Crystal, Space group, System, Method, Result, lab value
WCsOF6, No. 8, element: O, the Bethe-Salpeter equation for an X-ray absorption spectrum (on r2SCAN's bands), σ_abs at the first O K-edge XAS peak (BSE) 6.10 Mb, -
molybdenum(IV) fluoride, No. 43, temperature: 300, "Boltzmann equation in PET-OMat, on a structure that the potential relaxed and DFT didn't", "isotropic average of the lattice thermal conductivity κ_l at 300 K from MLP-based BTE calculations 2.92 W/(m·K); BTE-calculated κ_latt in the direction of easiest heat flow at 300 K (ML interatomic potential) 3.62 W/(m·K); lattice thermal conductivity along the least conductive direction at 300 K (BTE, machine-learned potential) 1.55 W/(m·K); ratio of maximum to minimum directional lattice thermal conductivity at 300 K from the Boltzmann transport equation with a machine learning interatomic potential 2.34; average lattice thermal conductivity without isotope scattering at 300 K from the Boltzmann transport equation with a machine-learned interatomic potential 2.93 W/(m·K); mean relative phonon linewidth at 300 K (BTE, machine-learning potential) 3.47 %", -
Hg2ZrTe2, R3m, -, "r2SCAN+rVV10, from the optical spectrum", "ω_p,intra 2.06 eV", -
AuLi2, No. 225, -, DFT (PBEsol), formation enthalpy -0.24 eV per atom, -
CuLuO2, No. 166, -, r2SCAN meta-GGA, shear modulus of elasticity 40 GPa; E-modulus 108 GPa, -
C20H56Br, C2, -, r2SCAN+rVV10, formation enthalpy -0.19 eV per atom, -
BiMgLi3Se(01-15) surface, No. 160, -, r2SCAN+rVV10, surface energy γ 0.49 J/m^2, -
SnSiS4, No. 12, -, r2SCAN+rVV10, V/N 22.6 A^3/atom, -
YInO2, R3m, -, HSE06 hybrid DFT, HSE06 hole complexity factor 9.5; m_h* in the lightest direction (HSE06) 0.48 m_0; min[E_VB1(k) − E_VB2(k)] for the top two valence bands near the VBM (HSE06) 2.54 eV; assured p-type complexity factor at the HSE06 level 9.5; assured HSE06 hole DOS effective mass 3.19 m_0, -
As2Te2S, No. 166, -, r2SCAN+rVV10, shear modulus of elasticity 23 GPa; E-modulus 58 GPa, -
VO, Pmmn, "temperature: 300, mass of: O, mass: 4.0", "Boltzmann equation in r2SCAN+U, with O's mass set to 4", "r2SCAN+U BTE mode-averaged phonon linewidth normalized by frequency at 300 K with mass substitution on one element 0.70 %; fraction of κ_L due to wave-like tunneling at 300 K from the r2SCAN+U Boltzmann transport equation with one element's atomic mass altered 0.00 %; relative contribution of four-phonon processes to the scattering of heat-carrying modes at 300 K, from the r²SCAN+U Boltzmann transport equation with the atomic mass of one element modified 12.0 %; phonon MFP at 50% κ_L accumulation at 300 K from the r2SCAN+U BTE with the atomic mass of one element modified 130.8 nm", -
zirconium nickel stannide half-Heusler, -, -, HSE06 hybrid DFT, calculated lowest direct bandgap 1.23 eV, "smallest direct gap 1.0 eV (half-Heusler, single crystal, optical reflectivity with Kramers-Kronig analysis)"